Computed values

When monoclinic C2HgN2Se2 (C2/m) (at 1 GPa) is calculated with LDA, the mh* (harmonic average over directions) is 0.629 mₑ.

When hexagonal HfTe2 (P63/mmc) is calculated with HSE06+D3(BJ), the computed VBM–CBM gap is 0.00 eV.

When orthorhombic HfIrSi (Pnma) is calculated with PBEsol, the DOS within ~0.4 eV of EF is 0.505 states/eV per atom, the Hill-averaged shear modulus GH is 122.2 GPa, the modulus of elasticity (Hill average) is 310.9 GPa, the isotropic Poisson ratio (VRH) is 0.273, the polycrystalline longitudinal elastic wave velocity vl is 5.238 km/s and the polycrystalline transverse sound velocity is 2.928 km/s.

When orthorhombic MnFe3PtNi (Pmm2) is calculated with PET-OMat-S (machine-learned potential) (remark: without LO-TO splitting), the ω_max(Γ) is 260 cm⁻¹.

We ran r2SCAN on Zr4HfSiN2 (P-6m2) (on the lattice of Ti4HfSiN2) and found that its DOS within ~0.2 eV of EF is 0.442 states/eV per atom, its Hill-averaged shear modulus GH is 107.2 GPa, its modulus of elasticity (Hill average) is 287.9 GPa, its C11 is 431.6 GPa, its C12 is 253.9 GPa and its C13 is 225.3 GPa.

When monoclinic WAsS5 (C2/c) (on the lattice of WPS5) is calculated with AM05, the DOS within ~0.4 eV of EF is 0.392 states/eV per atom.

We ran HSE06+D3(BJ) on triclinic C18H18Br2N2O2 (P-1) and found that its cell volume per atom is 10.1 Å³ per atom. Experiment gives it a volume of 10.70 Å³/atom (296 K, diffraction).

We ran LDA on monoclinic Ag3InP2O8 (C2/m) (+3% biaxial strain in the (001) plane) and found that its mh* (harmonic average over directions) is 2.211 mₑ.